HfSeH2 (Pmn21) by LDA -> density of states within about 0.2 eV of the Fermi level 0.008 states/eV per atom
VPd (Pmma) by HISS -> theoretical band gap 0.00 eV
L12 TaRh3 by rSCAN -> density of states within about 0.2 eV of the Fermi level 0.510 states/eV per atom, mean Fermi velocity 5.477 10⁵ m/s
Hf2Zr2O (P-3m1) by PBEsol -> volume 18.2 Å³/atom
Zr2C (P-31m) by r2SCAN (remark: without LO-TO splitting) -> highest zone-center phonon 531 cm-1
infinite-layer SrCuO2 (P4/mmm), -0.8% biaxial strain in the (001) plane by PET-OMAD-S (machine-learned potential) (remark: without LO-TO splitting) -> highest zone-center phonon 539 cm-1 [measured: unstrained SrCuO2 (Cmcm): highest zone-centre phonon = 580 cm⁻¹ (single crystal, polarized far-infrared reflectivity fit)]
TiSe3 (Cmcm), using the TiS3 cell parameters by r²SCAN+D3(BJ) -> density of states within about 0.2 eV of the Fermi level 0.219 states/eV per atom
CaZrPbO5 (P-1) by r2SCAN -> formation energy -2.55 eV/atom